CdCl2 (R-3m) (+1% biaxial strain in the (0001) plane) was studied in PBE+D3(BJ), where its volume equals 25.5 Å³ per atom. Measurements on unstrained CdCl2 (R-3m) find a volume of 24.94 Å³/atom (diffraction).
NiAgCu2 (Pmm2, No. 25) was studied in PBEsol, where its density of states within about 0.2 eV of the Fermi level equals 0.536 states/eV per atom and its mean Fermi velocity equals 4.774 10⁵ m/s.
Within revTPSS, ordered Sn0.625Si0.375 (P1, No. 1) is found to have a density of states within about 0.2 eV of the Fermi level of 0.223 states/eV per atom.
Within PBEsol, YFeS3 (Pm-3m, No. 221) (remark: doubtful) is found to have a largest spin moment on one atom of 2.240 μB.
AgFeTaO4 (P4322, No. 95) was studied in r2SCAN, where its largest spin moment on one atom equals 3.620 μB.
ordered W0.5Mo0.5S2 (P-6m2, No. 187) was studied in LDA, where its hole mass (harmonic mean over directions) equals 0.667 m_e.
Within PET-OMat-S (machine-learned potential), TaTiO4 (P-421m, No. 113) is found to have a volume of 11.5 Å³ per atom.
Within HSE06, BaAlGeH (P3m1, No. 156) is found to have a theoretical smallest direct gap of 1.764 eV.
Within LDA, GaB5N3P3 (P3m1) (at 4.5 GPa) is found to have a volume of 9.2 Å³ per atom.
Within PBE, Al3B5C (Amm2, No. 38) (lattice parameters set to Mg3B5C values) is found to have a density of states within about 0.2 eV of the Fermi level of 0.179 states/eV per atom.
ordered Ge2.5Si0.5C (R3m, No. 160) (biaxial ε∥ = +1%, (0001) plane) was studied in GFN1-xTB (tight binding), where its volume equals 18.4 Å³ per atom.
Ga3PAs2 (P3m1, No. 156) was studied in PBE, where its volume equals 23.1 Å³ per atom.